1. Zr2HfN3 in Immm: DFT (r2SCAN) calculated band gap 0.0 eV
2. RbNa2CuSe2 in I4mm, tetragonal: DFT (PBEsol) mean electron mass 0.31 m_e
3. Ni2CuSn in I-4m2, tetragonal: hybrid DFT (HSE06) density of states within about 0.2 eV of the Fermi level 0.380 states/eV per atom, mean Fermi velocity 8.490 10⁵ m/s
4. Fe2Co in P-3m1, trigonal: DFT (r2SCAN) volume 11 Å³/atom
5. TaNO in I41md, +1.5% biaxial strain in the (001) plane: DFT (PBEsol) volume 13 Å³/atom; vs measured: unstrained TaNO (P21/c): volume = 10.66 Å³/atom (diffraction)
6. Au2Al2Se3Te in C2, monoclinic: r²SCAN+D3(BJ) calculated band gap 1.5 eV
7. zinc-blende MnTe: optB88-vdW (remark: not the ground state) calculated band gap 0.0 eV; vs measured: MnTe (zincblende, F-43m): band gap = 3.2 eV (film)
8. Cs2SeBr6 in Fm-3m, cubic: DFT (PBEsol) volume 34 Å³/atom
9. WNi2 in Immm, orthorhombic, +1% biaxial strain in the (001) plane: DFT (r2SCAN) volume 12 Å³/atom
10. InGa2TeSSe in Cm, monoclinic: MACE-MPA-0+D3(BJ) (machine-learned potential) shear modulus (Hill average) 13.83 GPa, Young's modulus (Hill average) 35.49 GPa, highest zone-centre vibration of the computed cell 307.9 cm⁻¹, energy of mixing from InGa2Te2Se and InGa2S2Se in the Cm structure 5.156 meV/atom, Poisson's ratio (Hill average) 0.283
11. Rh3NiGa2 in P-3m1: optB88-vdW+SOC net moment 0.2 μB/atom
12. GeC in P42/mnm, tetragonal: LAK volume 13 Å³/atom